## Ca2Ir3Al9 (Cmcm)
r2SCAN results
volume per atom: 17 Å³/atom
observed: volume 16.87 Å³/atom (293 K, diffraction)

## Mg5CrS6 (C2/m)
r2SCAN results
volume per atom: 17 Å³/atom

## Rb2ThUN4 (P2/m)
r2SCAN results
volume per atom: 19 Å³/atom

## C10H13ClN4O5S2 (P-1)
r2SCAN+rVV10 results
volume per atom: 10 Å³/atom

## La2AuScTe5 (Cmc21)
r2SCAN+rVV10 results
volume per atom: 30 Å³/atom

## NiInTaSe3 (P2_1/m)
r2SCAN results
volume per atom: 23 Å³/atom

## Rb2NpNbO6 (Fm-3m)
r2SCAN results
volume per atom: 15 Å³/atom

## Ta4Nb4Mo3 (C2/m)
r2SCAN results
volume per atom: 17 Å³/atom

## LiMg2AlS4 (Pmn2_1)
r2SCAN results
volume per atom: 21 Å³/atom

## Ti4Al2CN (P-3m1)
r2SCAN results
volume per atom: 13 Å³/atom

## Tl3YBi2S6 (C2/m)
r2SCAN+rVV10 results
volume per atom: 26 Å³/atom

## Pa3TeBr7 (P3m1)
r2SCAN+rVV10 results
volume per atom: 33 Å³/atom

## Sr2YUO6 (P2_1/c)
r2SCAN+U results
volume per atom: 15 Å³/atom

## NaCeSeS (R3m)
r2SCAN+rVV10 results
volume per atom: 26 Å³/atom

## cubic strontium difluoride
r2SCAN results
volume per atom: 16 Å³/atom
observed: volume 16.26 Å³/atom (diffraction)

## NbVMn (Imma)
r2SCAN results
volume per atom: 14 Å³/atom